Simulation summary

According to rev-vdW-DF2, In<sub>2</sub>MgH<sub>8</sub> (P-3m1) has a calculated energy band gap of 2.98 eV.

At the PET-OMAD-S (machine-learned potential) level, PbSi5Ge6 (C2) shows a compression modulus of 68 GPa.

At the GGA-PBEsol level, Y<sub>2</sub>GeSiO<sub>7</sub> (Cm) ([001] axis strained uniaxially by +1%) shows a maximum first-shell bond length around yttrium of 2.322 Å and a mean ε<sub>trans</sub> of -0.338 %.

At the GGA-PBE level, ordered Ge<sub>0.3</sub>Si<sub>0.7</sub> (Cm) ([010] axis strained uniaxially by -0.8%) shows a mean atomic volume of 21.3 Å³ per atom.

According to PET-OMat-S (machine-learned potential), LaCrGe3 (P63/mmc) (+1.5% uniaxial strain along [11-20]) has an E(ε) − E(0) of 2.116 meV/atom and a stress along the uniaxial loading direction (positive for tension) of 2.350 GPa.

At the MACE-MPA-0 (machine-learned potential) level, ordered In<sub>0.5</sub>Al<sub>1.5</sub>O<sub>3</sub> (R3) (+1.5% (10-10) biaxial strain) shows a mean atomic volume of 9.9 Å³ per atom.

According to r²SCAN, Al<sub>2</sub>Zr<sub>5</sub>C<sub>3</sub> (R-3m) ([11-20] axis strained uniaxially by +3%) has a density of states N(E) averaged over approximately E<sub>F</sub> ± 0.2 eV of 0.279 states/eV per atom, an E(ε) − E(0) of 12.27 meV/atom and a stress along the uniaxial loading direction (positive for tension) of 7.693 GPa.

At the GGA-PBEsol level, NiMnBAs (Pm) (under 6 GPa) shows a net magnetization of 0.24 Bohr magnetons per atom.

According to GGA-PBE, BC8 Ge has a mean atomic volume of 22.2 Å³ per atom. When Ge (Fd-3m) is measured, the volume is 22.63 Å³/atom (298 K, diffraction).

According to GGA-PBEsol, MnHfSr<sub>2</sub>O<sub>6</sub> (P4/mmm) (-2.4% (001) biaxial strain) (remark: not the ground state) has a mean atomic volume of 12.0 Å³ per atom.

According to DFT-LDA, Bi<sub>2</sub>Pb<sub>2</sub>Ba (P-3m1) (remark: without LO-TO splitting) has a highest Γ-point phonon frequency of 86 1/cm.

According to RPBE, ZrHfYLiO<sub>6</sub> (I-4) has a formation energy of -3.05 eV/atom.

According to r²SCAN, MnRuMg<sub>2</sub>O<sub>6</sub> (P2<sub>1</sub>/c) has a largest local spin magnetic moment μ<sub>spin</sub> of 3.560 μB.

According to r²SCAN, TaAlBa<sub>2</sub>O<sub>6</sub> (P4/mmm) (+1% (001) biaxial strain) (remark: doubtful) has a reciprocal of the direction-averaged inverse hole effective mass of 1.394 m_0.

At the GGA-PBEsol level, Zn7S4Se3 (R3m) (-2.4% biaxial strain in the (0001) plane) shows an E(ε) − E(0) of 11.66 meV/atom and an average of the two in-plane principal stresses (tension taken as positive) of -3.712 GPa.

According to DFT-LDA, Sc2TaVAl2As2 (Pm) (at 6 GPa) has a density of states N(E) averaged over approximately E<sub>F</sub> ± 0.2 eV of 0.334 states/eV per atom.

At the MACE-MPA-0 (machine-learned potential) level, ordered CdSe<sub>0.5</sub>Te<sub>0.5</sub> (P4/mmm) shows a mean atomic volume of 26.4 Å³ per atom.

At the optB88-vdW level, WTaSe<sub>4</sub> (P-6m2) ([11-20] axis strained uniaxially by +2%) shows a density of states N(E) averaged over approximately E<sub>F</sub> ± 0.2 eV of 0.437 states/eV per atom.

According to MACE-MPA-0+D3(BJ) (machine-learned potential), GaLuO<sub>3</sub> (P6<sub>3</sub>/mmc) ([1-100] axis strained uniaxially by -2.4%) has an E(ε) − E(0) of 3.494 meV/atom and a stress along the uniaxial loading direction (positive for tension) of -3.844 GPa.

According to SevenNet-l3i5 (machine-learned potential), Heusler NiCo<sub>2</sub>Ge (Fm-3m) has a mean atomic volume of 11.6 Å³ per atom.

At the GGA-PBE level, ZrSe2 (Fm-3m) (remark: doubtful) shows a density of states N(E) averaged over approximately E<sub>F</sub> ± 0.2 eV of 0.472 states/eV per atom.

At the GGA-PBEsol level, SnZnCdO<sub>4</sub> (Imma) shows a unit cell dimension a of 6.171 Å, a unit-cell parameter b of 6.414 Å, a c of 9.069 Å, a calculated density of 6.670 g/cm3, a mean nearest-neighbour (NN) spacing of 2.055 Å and a d<sub>min</sub>(O–first shell) of 1.974 Å.

According to DFT-LDA, NbV<sub>2</sub>TiO<sub>8</sub> (Pmmm) ([100] axis strained uniaxially by -0.8%) has a density of states N(E) averaged over approximately E<sub>F</sub> ± 0.4 eV of 0.513 states/eV per atom, a spin polarization near the Fermi level of 67.63 % and a largest local spin magnetic moment μ<sub>spin</sub> of 1.178 μB.

According to DFT-LDA, ordered Mg<sub>0.5</sub>Cd<sub>0.25</sub>Zn<sub>0.25</sub>O (P3m1) (remark: without LO-TO splitting) has a highest Γ-point phonon frequency of 643 1/cm.